Simulation summary

With PBEsol, we obtain for HfWTi2O8 in Pm (-0.5% biaxial strain in the (001) plane) a volume of 11.1 Å³ per atom.
With PET-OMat-S (machine-learned potential), we obtain for CGeSnTi in P3m1, No. 156 a volume of 19.0 Å³ per atom.
Calculations on AlAs2Ga2Sb in P3m1, No. 156 with PET-MAD-S 1.6 (machine-learned potential) yield a volume of 25.0 Å³ per atom.
With SevenNet-0 (machine-learned potential), we obtain for Zn4Sn2SiGeN8 in P1 (-3% biaxial strain in the (001) plane) a volume of 12.2 Å³ per atom.
Calculations on LiNaNb2O6 in R3, No. 146 (at 12 GPa) with PBE yield a volume of 10.7 Å³ per atom.
With MACE-MPA-0 (machine-learned potential), we obtain for Cl6CsKSn in P4_2/mmc, No. 131 a volume of 32.1 Å³ per atom.
Experimentally, ZnO (P63mc) has a volume of 11.90 Å³/atom (293 K, diffraction). Calculations on B3 zinc monoxide with LDA yield a volume of 11.2 Å³ per atom.
Calculations on CN2Nb2Ti in P-3m1, No. 164 with PET-OMat-S (machine-learned potential) yield a volume of 10.7 Å³ per atom.